According to r2SCAN+U, CaVP4O12 (C2/c, #15) has a free path beyond which half of the heat is carried at 300 K by the Boltzmann equation in r2SCAN+U of 2.6 nm and a share of the heat-carrying phonons' scattering that is by four-phonon collisions at 300 K by the Boltzmann equation in r2SCAN+U of 35.6 %.
According to r2SCAN+U, ZnNi3O4 (Pm-3m, #221) has a largest atomic moment of 1.66 μB, a magnetisation of 0.00 T and a lead of parallel spins over the best other order of -111 meV per magnetic atom.
At the r2SCAN level, SrLa2C6 (P21, #4) shows a bulk modulus of 90 GPa.
According to r2SCAN, Mn2Co4GeSi (Amm2, #38) has a magnetic moment of 1.3 μB/atom.
According to HSE06, ordered In0.25Ga0.75S (P21/m, #11) (temperature: 300) has a lattice thermal conductivity in its best direction at 300 K by the Boltzmann equation in HSE06 of 16.04 W/(m K), a mean lattice thermal conductivity with one isotope of each element at 300 K by the Boltzmann equation in HSE06 of 7.26 W/(m K), a share of the heat-carrying phonons' scattering that is by four-phonon collisions at 300 K by the Boltzmann equation in HSE06 of 7.0 %, a free path beyond which half of the heat is carried at 300 K by the Boltzmann equation in HSE06 of 91.6 nm, a lattice thermal conductivity along a at 300 K by the Boltzmann equation in HSE06 of 2.63 W/(m K) and a lattice thermal conductivity along b at 300 K by the Boltzmann equation in HSE06 of 16.04 W/(m K).
At the GW (G₀W₀@r2SCAN) level, SiP (P42/m, #84) shows a calculated band gap of 1.1 eV. Experimentally, SiP (Cmc21) has a band gap of 1.71 eV.
At the r2SCAN+rVV10 level, MgCd2Sb2 (P42/nmc) shows a volume of 30 Å³/atom.
At the r2SCAN+rVV10 level, a (110)-oriented IrTe3 surface (Im-3, #204) shows a surface energy of 0.1 J/m2.
At the r2SCAN level, MgPd3B (Pnma) shows a formation energy of -0.5 eV/atom.
At the r2SCAN+rVV10 level, a (100)-oriented RuN3Cl2 surface (C2/m, #12) shows a surface energy of 0.1 J/m2.
According to HSE06, Sr4La4Al6HfWO24 (C2/m) has a scattering efficiency of the strongest Raman line above 50 cm⁻¹ in HSE06 of 94.4 10⁻⁹ per cm and steradian, a scattering efficiency of all the Raman lines above 50 cm⁻¹, longitudinal ones aside, in HSE06 of 392.8 10⁻⁹ per cm and steradian, a share of the strongest Raman line in the spectrum's area, in HSE06 of 24 % and a highest vibration at Γ, without the longitudinal shift, in HSE06 of 935 cm⁻¹.
According to HSE06, KTeO3 (I4, #79) has a calculated least direct gap of 2.61 eV.
At the r2SCAN level, rock-salt CrN (Fm-3m) shows a bulk modulus of 267 GPa. Experimentally, it has a bulk modulus of 257 GPa (powder, 300 K, synchrotron X-ray diffraction in a large-volume press).
According to HSE06, TcAlGe (I4mm) has a calculated band gap of 1.0 eV.
According to r2SCAN+rVV10, ZrPt3 (P63/mmc) has a density of 17.42 g/cm³, an energy above competing phases of 21 meV/atom, a cohesive energy of 7.18 eV/atom and a states at Fermi level of 0.171 per eV per atom.
At the r2SCAN level, Ge7Te8 (Fm-3m, #225) shows a bulk modulus of 47 GPa.
According to r2SCAN, Hf3Zr3Cu2Au (I4mm) has a bulk modulus of 125 GPa.
According to r2SCAN, a (100)-oriented Y4ZrIr2 surface (C2/c, #15) has a work function of 2.8 eV.
At the r2SCAN+rVV10 level, YTe (P63/mmc, #194) shows a calculated band gap of 0.0 eV. Experiment gives YTe (Fm-3m) a band gap of 0 eV (a metal, no gap).
According to r2SCAN, Ba3W2O9 (R-3c, #167) has a static dielectric constant of 18.
According to r2SCAN, Zr4O5N2 (C2/c) has a formation energy of -3.1 eV/atom.
According to linear response in r2SCAN, Ba4Al4Ge3Si (P-6m2, #187) (spin-orbit: if heavy) has an electron-phonon coupling λ of 1.88.
According to r2SCAN+rVV10, a (001)-oriented ordered SnTe0.5Se0.5 surface (Pmc21, #26) has a surface energy of 0.3 J/m2.
At the r2SCAN level, TiSnF6 (P1, #1) shows a volume of 14 Å³/atom.